At the r2SCAN+SOC level, intermetallic FeIr4 [No. 87] (remark: not the ground state) shows a calculated energy gap of 0.00 eV.

At the HSE06 hybrid DFT level, intermetallic MoCuAl [No. 69] shows a calculated energy gap of 0.00 eV.

According to HSE06 hybrid DFT, Rb2TlSbO4 [No. 44] has a calculated energy gap of 3.99 eV.

According to DD-RSH-CAM, PbBrI [No. 12] has a calculated energy gap of 3.63 eV.

At the HSE06 hybrid DFT level, A15 V3Sn (-0.5% uniaxial strain along [110]) shows a calculated energy gap of 0.00 eV. In the lab, unstrained V3Sn (A15, Pm-3n) shows a band gap of 0 eV (a metal, no gap).

At the HSE06 hybrid DFT level, the barium scandium oxide Ba2Sc2O5 [No. 123] shows a calculated energy gap of 2.98 eV.

At the LDA (VWN) level, intermetallic W3Mo3Pt2 [No. 115] shows a calculated energy gap of 0.00 eV.

According to HSE06 hybrid DFT, K3ScCl6 [R-3] has a calculated energy gap of 5.85 eV.

At the HSE06 hybrid DFT level, Na2SeO4 [I-42m] (on the lattice of Na2TeO4) shows a calculated energy gap of 5.63 eV.

According to r2SCAN+rVV10, intermetallic TiW2 [No. 164] has a calculated energy gap of 0.00 eV.

According to HSE06 hybrid DFT, RaPdF6 [R-3m] has a calculated energy gap of 4.36 eV.

According to r2SCAN meta-GGA, intermetallic AgAl7 [No. 65] (on the lattice of CuAl7) has a calculated energy gap of 0.00 eV.

According to rev-vdW-DF2, LiH4WNS4 [I-4] has a calculated energy gap of 1.80 eV.

At the HSE06 hybrid DFT level, CaAsH [No. 11] shows a calculated energy gap of 1.04 eV.

According to PBEsol+SOC, intermetallic ZrPtNiZn [No. 119] has a calculated energy gap of 0.00 eV.

At the HSE06 hybrid DFT level, MgZnO2 [P-3m1] (at 10 GPa) shows a calculated energy gap of 4.04 eV. As measured, MgZnO2 (alloy, P63mc) has a band gap of 4.5 eV (film).

According to r2SCAN+SOC, SrRuIrAs2 [I-4m2] has a calculated energy gap of 0.00 eV.

According to PBEsol+DMFT, intermetallic La2Ru3Pt [No. 166] has a calculated energy gap of 0.00 eV.

According to SG4, Al2GeS [No. 122] has a calculated energy gap of 0.97 eV.

At the r2SCAN meta-GGA level, the cesium iron fluoride CsFeF6 [No. 166] (on the lattice of FrFeF6) shows a calculated energy gap of 2.33 eV.

At the DD-PBE0 level, the magnesium zinc cadmium oxide Mg2Zn2CdO5 [No. 8] shows a calculated energy gap of 3.39 eV.

According to GLLB-SC, the molybdenum tungsten oxide Mo3WO12 [No. 8] (at 4 GPa) has a calculated energy gap of 2.64 eV.

At the DD-r2SCANH level, Na2LaBiTe4 [P2/m] shows a calculated energy gap of 2.07 eV.

At the r2SCAN+rVV10 level, W2Mo2SiGe7 [No. 107] shows a calculated energy gap of 0.00 eV.

According to HSE12s, the scandium hafnium aluminum carbide Sc2HfAlC [No. 123] has a calculated energy gap of 0.00 eV.

According to DD-r2SCANH, the strontium lead fluoride SrPbF6 [No. 149] (on the lattice of SrSnF6) has a calculated energy gap of 9.18 eV.

At the DFT (PBEsol) level, YTaO4 [P2/c] (on the lattice of LaTaO4) shows a calculated energy gap of 4.02 eV. In the lab, YTaO4 (P2/c) shows an optical gap of 5.1 eV (at an unstated temperature, from absorption and luminescence, on a powder).

According to HSE06 hybrid DFT, the potassium bismuth titanium oxide KBiTi2O6 [No. 99] (remark: doubtful: it relaxed to a cell whose proportions differ from the given one's by over 8%) has a calculated energy gap of 3.96 eV. In experiments on K0.5Bi0.5TiO3 (alloy, P4mm), the optical gap is 3.01 eV (ceramic, direct-gap Tauc plot, UV-visible Tauc plot).

According to revPBE0, intermetallic LiVCoAl [No. 216] has a calculated energy gap of 1.60 eV.

At the HSE06 hybrid DFT level, intermetallic TiAuIn2 [No. 123] shows a calculated energy gap of 0.00 eV.

At the GW (G₀W₀@HSE06) level, the rubidium potassium cadmium sulfide RbKCdS2 [No. 119] shows a calculated energy gap of 2.61 eV.

According to HSE06 hybrid DFT, Ag2InGaO4 [P-6m2] has a calculated energy gap of 1.74 eV.